Computed values

formula; space group; case; theory; remark; result; measured
Zr5Sb3Se; P63/mcm; -; r2SCAN+rVV10; -; cell volume per atom 21 Å³/atom; -
Bi2ZnO5; Pbca; interstitial Cl; the study of a defect in DD-RSH-CAM (with r2SCAN's lattice and size correction); -; "EC − ED (DD-RSH-CAM) 0.26 eV; EA − E_VBM of the defect (DD-RSH-CAM) 1.93 eV; deepest defect level from the nearest band edge (DD-RSH-CAM) 0.26 eV"; -
PbBiO2Cl; Cmcm; -; G₀W₀@r2SCAN; -; bandgap calculated with G0W0 3.49 eV; optical gap 2.45 eV (at an unstated temperature, by diffuse reflectance, on a powder)
Cu2CdSiS4; Pmn21; -; HSE; -; formation energy from the elements -0.7 eV per atom; -
intermetallic La2Pd3Sn5; Ibam; -; r²SCAN; -; "rigidity modulus 33 GPa; elastic modulus 87 GPa"; -
gallium aluminum telluride (GaAlTe3); Cc; -; r²SCAN; -; total magnetic moment per atom 0.0 μ_B/atom; -
Na3Mg2SbS6; C2/m; (10-1) surface; DD-RSH-CAM, as a correction to r2SCAN+rVV10; -; "E_vac − E_VBM (DD-RSH-CAM) 6.49 eV; electron affinity χ calculated with DD-RSH-CAM 3.81 eV"; -
intermetallic LiTi2Ir3 (10-10); P-3m1; -; r²SCAN; -; specific surface energy 2.6 J/m²; -
chalcopyrite MgSiP2; I-42d; -; r²SCAN; -; "ρ_calc 2.28 g/cm3; ΔE vs. competing phases -77 meV/atom; cohesive energy 3.81 eV per atom"; density 2.296 g/cm³ (chalcopyrite, X-ray)
intermetallic Sr3PtZn2; Pnma; neutral V_Pt, Pt-rich limit; r²SCAN; -; E_form 2.4 eV; -
potassium copper zirconium telluride (K2Cu2ZrTe4); Fmm2; neutral V_Te; r2SCAN+rVV10; -; total magnetic moment difference (cell with one vacancy minus perfect cell) 0.00 μB; -
intermetallic TcCo2Al4 (0001); R-3m; -; RPBE; on (0001), next to Co; "RPBE activation energy for CH4 dissociation from the gas phase 0.992 eV; ETS for CH4 dissociation in RPBE 0.99 eV"; -
ordered InAs0.75P0.25; Pmm2; -; DD-r2SCANH with spin-orbit coupling; -; DD-r2SCANH minimum direct gap minus fundamental gap 0.00 eV; -
Mg2ZnO3; Cmcm; -; HSE; -; computed energy gap 3.8 eV; -
magnesium iron germanide (MgFe6Ge6); P6/mmm; -; r²SCAN; -; cell volume per atom 14 Å³/atom; volume 13.76 Å³/atom (diffraction)
YCu2Te3; C2/m; (20-1) surface; r²SCAN; -; r2SCAN molecular adsorption energy of H2O -0.88 eV; -
rubidium bismuth sulfide (RbBiS2); R-3m; -; r2SCAN+rVV10; -; bulk modulus B0 44 GPa; -
YIrAl; Pnma; (101) surface; r²SCAN; -; specific surface energy 1.4 J/m²; -
lead zirconium oxide (PbZrO4); I41/a; -; HSE; -; computed smallest direct gap 3.03 eV; -
iron cobalt germanide (Fe6CoGe); R-3m; (0001)-oriented surface; RPBE; -; "DFT-RPBE adsorption energy E_ads of H -0.37 eV; adsorption energy of CH3 calculated with the RPBE functional 1.03 eV; ΔE_H* − ΔE_CH3* from RPBE -1.39 eV"; -
orthorhombic MnFeP; Pnma; -; r²SCAN; -; total magnetic moment per atom 1.3 μ_B/atom; -
intermetallic Pd5InAl2; Cmmm; -; r²SCAN; -; "rigidity modulus 56 GPa; elastic modulus 151 GPa"; -
rubidium zinc sulfide (Rb2Zn3S4); Ibam; neutral V_S; r²SCAN; -; total magnetic moment difference (cell with one vacancy minus perfect cell) 0.00 μB; -
Co2TaGa; Fm-3m; -; r²SCAN; -; "ρ_calc 11.85 g/cm3; ΔE vs. competing phases -111 meV/atom; cohesive energy 5.43 eV per atom; DOS at the Fermi level 0.18 per eV per atom"; -